DFT results

Q: What does r2SCAN meta-GGA give for Au3NbSe3Te (No. 160)?
A: The atomic volume is 29 Å³ per atom.

Q: What does PET-OMat-S (machine-learned potential) give for Cu3Zn2Al intermetallic (No. 65)?
A: The atomic volume is 13 Å³ per atom.

Task: estimate the revTPSS result for scandium tin telluride (Sc2SnTe) (No. 160).
Answer: atomic volume 25 Å³ per atom

Q: What does HSE06 hybrid DFT give for TaP (tantalum phosphide) (No. 109) ((001) in-plane biaxial strain of +1.6%)?
A: The atomic volume is 16 Å³ per atom.

Q: What does rVV10 give for AsSeCl (No. 12)?
A: The atomic volume is 25 Å³ per atom.

Q: What does PET-OMAD-S (machine-learned potential) give for Cs2ZrCl6 (cesium hexachlorozirconate) (No. 164) (+1% uniaxial deformation along [1-100])?
A: The atomic volume is 30 Å³ per atom.
Experiment gives unstrained Cs2ZrCl6 (Fm-3m) a volume of 31.31 Å³/atom (diffraction).

Task: estimate the PET-MAD-S 1.6 (machine-learned potential) result for ScPd2Zn3 intermetallic (No. 99).
Answer: atomic volume 15 Å³ per atom

Task: estimate the HSE06 hybrid DFT result for rubidium strontium tin telluride (Rb2SrSnTe4) (No. 121).
Answer: atomic volume 40 Å³ per atom

Q: What does r2SCAN+SOC give for SrPd2Au4 intermetallic (No. 139)?
A: The atomic volume is 19 Å³ per atom.

Q: What does r2SCAN meta-GGA give for GaAlN2 (Cm)?
A: The atomic volume is 11 Å³ per atom.

Q: What does r2SCAN meta-GGA give for CuInSn intermetallic (No. 186)?
A: The atomic volume is 22 Å³ per atom.

Task: estimate the PET-MAD-S 1.6 (machine-learned potential) result for Tl2S (thallous sulfide) (No. 164).
Answer: atomic volume 31 Å³ per atom
Experimentally, Tl2S (P-3m1) has a volume of 28.71 Å³/atom (diffraction).

Task: estimate the DFT (PBEsol) result for Cs3K2LiSb2 (R-3m).
Answer: atomic volume 40 Å³ per atom

Task: estimate the DFT (PBEsol) result for D03-ordered triiron aluminide.
Answer: atomic volume 11 Å³ per atom

Q: What does SOGGA11 give for In2GaAlAs2P2 (No. 8)?
A: The atomic volume is 24 Å³ per atom.

Task: estimate the DFT (PBEsol) result for Mg4Sn3GeSb8 (No. 1).
Answer: atomic volume 34 Å³ per atom